When KYS2 (R-3m) is measured, the volume is 25.54 Å³/atom (293 K, diffraction). HSE06 predicts that trigonal potassium yttrium sulfide (KYS2) in P-3m1 has a mean atomic volume of 26.2 Å^3/atom. rev-vdW-DF2 predicts that LaRu in Pm-3m has a mean atomic volume of 22.1 Å^3/atom. PBEsol gives monoclinic GeTiO4 in Cc ((100) biaxial strain, ε = -2%) a calculated minimum direct band gap of 4.312 eV. PET-OMAD-S (machine-learned potential) gives AgBS2 in P21 a shear modulus (VRH average) of 19.57 GPa, a Hill-averaged Young's modulus of 50.70 GPa, a Hill-averaged Poisson ratio of 0.295, a longitudinal sound speed in the polycrystalline material of 3.974 km/s, a transverse elastic wave velocity in the polycrystal of 2.142 km/s and a θ_D from the mean sound velocity of 272.7 K. mTASK predicts that Sc2CF2 in R-3m (remark: doubtful) has an electron effective mass of 0.74 m0. r²SCAN predicts that rhombohedral rhenium triboride in R-3m has an intrinsic resistivity at 300 K of 57.2 uOhm cm. PBEsol gives SrCa3Au2Sb2 in P-4m2 a bulk modulus B of 48 GPa. r²SCAN predicts that cubic MgTiRhTl intermetallic in F-43m (remark: doubtful) has a directional harmonic mean hole mass ⟨1/m_h*⟩⁻¹ of 0.799 m0. HSE06 predicts that cubic MgAuCuSn intermetallic in F-43m has a mean atomic volume of 17.9 Å^3/atom. HSE06 predicts that tetragonal barium hafnium lead oxide (BaHfPb2O6) in P4mm has a mean atomic volume of 14.9 Å^3/atom. rSCAN predicts that YIn2AlN4 in Cmmm (on the lattice of ScIn2AlN4) has a calculated minimum direct band gap of 1.379 eV. PBEsol gives monoclinic Pb6SeSTe4 in C2/m a shear modulus (VRH average) of 27.94 GPa, a Hill-averaged Young's modulus of 70.27 GPa, a maximum phonon frequency at Γ (simulation cell) of 165.1 cm-1, an enthalpy of mixing ΔH_mix from the P-3m1 end members Pb3SeTe2 and Pb3STe2 of 0.857 meV atom⁻¹, a Hill-averaged Poisson ratio of 0.257 and a longitudinal sound speed in the polycrystalline material of 3.212 km/s. r²SCAN gives NbPt in Pmma (-1.6% uniaxial strain along [001]) a maximum distance from Pt to its first-shell neighbors of 2.898 Å and an average transverse strain of 0.455 %. AM05 predicts that tetragonal Mg4RhAu intermetallic in P4/mmm (remark: doubtful: it includes the strain energy of another functional's geometry) has an E_f of -0.37 eV/atom. r²SCAN gives tetragonal Mg2PtAg intermetallic in P4/mmm an electronic DOS in a window of about ±0.2 eV centered on the Fermi energy of 0.337 states/eV per atom, a Fermi velocity averaged over the Fermi surface of 8.151 10⁵ m/s, a free-carrier plasma energy averaged over all directions of 7.404 eV, a bare in-plane plasma frequency ω_p,ab of 7.092 eV, an intraband plasma energy for polarisation parallel to the c axis of 7.991 eV and a direction-averaged ρλ of 9.662 10⁻¹⁶ Ω m². In experiments on Rb2PdC2 (P-3m1), the volume is 26.30 Å³/atom (diffraction). HSE06 predicts that trigonal rubidium palladium carbide (Rb2PdC2) in P-3m1 has a mean atomic volume of 26.9 Å^3/atom.